According to r2SCAN, the (11-20) surface of Na2Ba3Sr3Ca2B6N12 [R-3m] (remark: may be polar) has a surface energy of 1.12 J/m².

At the r2SCAN level, LuHf₂TaC₄ [No. 166] shows a density of 12.64 g/cm³, an energy above competing phases of 54 meV/atom, a cohesive energy of 7.80 eV/atom and a states at Fermi level of 0.14 per eV per atom.

At the r2SCAN level, Zr₂ON₂ [No. 164] shows a binding energy of a hydrogen-like donor of 7.5 meV, an orbital radius of a hydrogen-like donor of 28.2 Å and a static permittivity that screens a point charge of 34.5.

At the rev-vdW-DF2 level, BaSrPt [No. 166] shows a density of 5.76 g/cm³, an energy above competing phases of 33 meV/atom and a states at Fermi level of 0.38 per eV per atom.

At the PBEsol level, RbMg6(BF4)F12 [C2/m] shows a formation energy of -3.38 eV per atom.

According to r2SCAN+rVV10, AgCuZnSnO₄ [No. 82] has a magnetic moment of 0.00 μB per atom.

At the r2SCAN level, FeAl₂B₂ [No. 127] shows a volume of 9.5 Å³ per atom.

According to r2SCAN+D4, the (11-23) surface of Al2SiS2 [R-3m] has a surface energy of 1.00 J/m².

According to r2SCAN, NbMo4ReSi2 [P-4m2] has a shear modulus of 137 GPa and a Young's modulus of 351 GPa.

According to r2SCAN, LiFePt₂ [No. 123] has a bulk modulus of 119 GPa.

At the r2SCAN level, RePtAg [No. 166] shows a shear modulus of 77 GPa and a Young's modulus of 206 GPa.

At the r2SCAN+rVV10 level, SrThBi2 [R-3m] shows a density of 8.38 g/cm³, an energy above competing phases of -53 meV/atom and a cohesive energy of 4.36 eV/atom.

At the r2SCAN+U level, the (102) surface of WMoO6 [P21] shows a surface energy of 0.43 J/m².

According to r2SCAN+rVV10, NiNb₃F₁₈ [No. 155] has a theoretical band gap of 1.01 eV.

According to r2SCAN, Li₉Sr₈MgGa₈Al₁₂Si₂N₃₁ [No. 1] has a magnetic moment of 0.00 μB per atom.

At the r2SCAN+rVV10 level, Na3Ti8B18 [R-3m] shows an elongation of the equilibrium shape of 1, a flatness of the equilibrium shape of 8.49, a share of the equilibrium shape on its main form of face of 80 % and a mean surface energy of the equilibrium shape of 0.92 J/m².

At the PBEsol level, SrZn₁₅S₁₆ [No. 6] shows a magnetic moment of 0.00 μB per atom.

At the RPBE level, a (110) slab of CoIrZnAl [No. 216] shows an adsorption energy of H by RPBE of -0.53 eV, an adsorption energy of OH by RPBE of -0.55 eV and an adsorption energy of H less that of OH by RPBE of 0.02 eV.

At the HSE06 level, MgSc₂Se₄ [No. 14] shows a theoretical band gap of 1.62 eV. Experiment gives MgSc2Se4 (Fd-3m) a band gap of 2.3 eV (powder, optical absorption).

At the r2SCAN+U+rVV10 level, a (011̄) slab of LiCrF₆ [No. 2] shows a surface energy of 0.16 J/m².

At the r2SCAN+rVV10 level, TlGa₃(BO₃)₄ [No. 13] shows a volume of 9.2 Å³ per atom.

At the r2SCAN+rVV10 level, a (112) slab of BaLa₂Te₄ [No. 122] shows a surface energy of 0.65 J/m².

At the r2SCAN level, Lu2BeO4 [Pnma] shows a formation energy of -3.57 eV per atom.

At the r2SCAN+rVV10 level, Rb₂Mg₁₇Te₁₈ [No. 35] shows a volume of 34.1 Å³ per atom.